Calculated properties

HSE06 hybrid DFT run on Bi3InO6 (R-3) finished: computed E_g = 3.38 eV
HSE06 hybrid DFT run on KUSbO6 (Ima2) finished: computed E_g = 3.40 eV
r2SCAN meta-GGA run on strontium bromapatite (Sr5(PO4)3Br) finished: computed E_g = 5.81 eV
HSE06 hybrid DFT run on NaLiBrCl (P63mc) finished: computed E_g = 6.25 eV
HSE06 hybrid DFT run on C16H15FN4O (P-1) finished: computed E_g = 3.48 eV
HSE06 hybrid DFT run on FeGeSbO6 (P42nm) finished: computed E_g = 3.50 eV
r2SCAN meta-GGA run on GdAg6O8Cl (Fm-3m) finished: computed E_g = 0.00 eV
r2SCAN+rVV10 run on AsPSe4 (C2/c) finished: computed E_g = 1.01 eV
HSE06 hybrid DFT run on Mn15O20Br6 (Fm-3m) finished: computed E_g = 1.40 eV
HSE06 hybrid DFT run on Zr2SeS2 (C2/c) finished: computed E_g = 0.00 eV
r2SCAN+U run on La4Co3O10 (Fmm2) finished: computed E_g = 0.00 eV
HSE06 hybrid DFT run on monoclinic GeO2 (P21/c) finished: computed E_g = 4.07 eV; vs lab value: GeO2 (rutile, P42/mnm): band gap 4.68 eV (10 K, optical absorption)
HSE06 hybrid DFT run on Ca4ZrTi3Ge4O20 (P-1) finished: computed E_g = 4.64 eV
HSE06 hybrid DFT run on La2MgMnO6 (R-3) finished: computed E_g = 4.03 eV
HSE06 hybrid DFT run on CsTiF4 (P4/nmm) finished: computed E_g = 3.52 eV
HSE06 hybrid DFT run on NiSeS (P3m1) finished: computed E_g = 0.00 eV